Simulation summary

When InAuZr (P6$_3$mc) is calculated with SevenNet-l3i5 (machine-learned potential), the volume is 21.6 Å3/atom.
We ran GGA-PBEsol on Cu$_4$Au (I4/mmm) and found that its volume is 12.5 Å3/atom.
Measurements on unstrained CuSr2O3 (Immm) find a volume of 14.54 Å³/atom (diffraction). We ran r2SCAN meta-GGA on CuSr$_2$O$_3$ (Immm) (uniaxial strain ∥ [001]: -1%) and found that its volume is 14.4 Å3/atom.
We ran r2SCAN meta-GGA on GaAl2B2N5 (R3m) and found that its volume is 8.8 Å3/atom.
We ran PET-MAD-S 1.6 (machine-learned potential) on HfNaS$_2$ (R-3m) and found that its volume is 19.3 Å3/atom.
When GaFe$_2$Zr (Fm-3m) is calculated with r2SCAN meta-GGA, the volume is 14.9 Å3/atom.
Measurements on Al2O3 (R-3c) find a volume of 8.47 Å³/atom (diffraction). When Al$_2$O$_3$ (R3m) is calculated with vdW-DF3-opt2, the volume is 9.2 Å3/atom.
We ran PET-MAD-S 1.6 (machine-learned potential) on SnCaTe$_2$ (P1) and found that its volume is 32.5 Å3/atom.
We ran EAM (force field) on CuAg$_5$ (P-3m1) and found that its volume is 16.4 Å3/atom.
We ran GGA-PBEsol on SrCaLa4C2Sn2 (I4/mmm) and found that its volume is 27.0 Å3/atom.
When MgPb$_2$S$_2$Se (I4/mmm) is calculated with PET-MAD-S 1.6 (machine-learned potential), the volume is 25.0 Å3/atom.
When NiIrW$_2$ (Pmmm) is calculated with PET-OMat-S (machine-learned potential), the volume is 14.4 Å3/atom.
We ran LAK on ZnRu$_2$W (Fm-3m) (pressurized to 7.5 GPa) and found that its volume is 14.1 Å3/atom.
When Hf$_2$CS (R-3m) is calculated with GGA-PBEsol, the volume is 14.7 Å3/atom.
When H$_2$BiSbS$_4$ (Cm) is calculated with rVV10, the volume is 23.4 Å3/atom.
We ran WC on CaIn4Bi2 (C2/m) and found that its volume is 27.9 Å3/atom.